Formula; Space group; System; lab value; Functional; Remark; Result
monoclinic AuGa2Mg2; #12; Mg-site Ag (9-fold site), on 1 of 12 sublattice sites; -; rev-vdW-DF2; -; DOS within ~0.4 eV of E_F 0.296 states/eV per atom
Pt2SeS3; P-3m1; -; -; PET-OMat-S (machine-learned potential); doubtful: it includes the strain energy of another functional's geometry; PtS2–PtSe2 mixing energy (P-3m1 endmembers as reference) 7.670 meV atom⁻¹
monoclinic Bi2SSb2Te5; #8; -; -; PBE0@PBE; -; calculated energy gap 0.95 eV
trigonal Ga2LaPd2Sc (10-10) surface; #164; 7.7-Å-thick slab; -; GGA-PBEsol; -; calculated energy gap 0.00 eV
hexagonal AsGe3LaRh6; #187; Ge-site Pb, on 1 of 9 sublattice sites; -; rev-vdW-DF2; -; DOS within ~0.4 eV of E_F 0.418 states/eV per atom
monoclinic IrRu; #8; neutral Ir vacancy (site 4 of 5), supercell of 30 atoms; -; BEEF-vdW; -; DOS within ~0.4 eV of E_F 1.006 states/eV per atom
orthorhombic Au3Sc (100) surface; #59; 9.6-Å-thick slab; -; WC; -; calculated energy gap 0.00 eV
chalcostibite CuS2Sb; #62; Cu-site Ti, 25% Ti doping; -; HSE; doubtful: the run may have ended in a false, metastable or unconverged electronic or spin state; "calculated HOMO-LUMO gap 0.000 eV; total magnetic moment per cell 0.499 Bohr magnetons; largest atomic spin magnetic moment 0.410 Bohr magnetons"
monoclinic Fr2I5Tl3 (010) surface; #12; 5.1-Å-thick slab; -; HSE; -; surface energy 0.08 J m-2
SnZrNb2S8; P3m1; Cu substituting for Sn, 1 in 4; -; vdW-DF2; doubtful: it includes the strain energy of another functional's geometry; energy of substitution 1.54 eV
tetragonal BaFeLa2S5; #140; Fe-site Al, on 1 of 4 sublattice sites; -; HSE; doubtful; calculated largest spacing between adjacent energy levels near the Fermi level 0.967 eV
monoclinic InLiO8W2; #15; -; a = 9.581, b = 11.591, c = 4.957 Å (293 K, powder X-ray diffraction, on the paper's own axes); r²SCAN; -; "unit-cell parameter a 9.595 Å; b 11.67 Å; unit-cell edge length c 4.946 Å"
orthorhombic Ca2GeMg2Si; #74; -; -; r²SCAN; -; volume 23.4 A^3/atom
Ti6ZnGa; Pm-3; -; -; HSE; -; DOS within ~0.4 eV of E_F 0.727 states/eV per atom
monoclinic Ag3Pt (010) surface; #12; 7.1-Å-thick slab; -; r²SCAN; -; DOS within ~0.2 eV of E_F 0.252 states/eV per atom
Ti2W; I4/mmm; -; -; SevenNet-l3i5 (machine-learned potential); -; volume 16.1 A^3/atom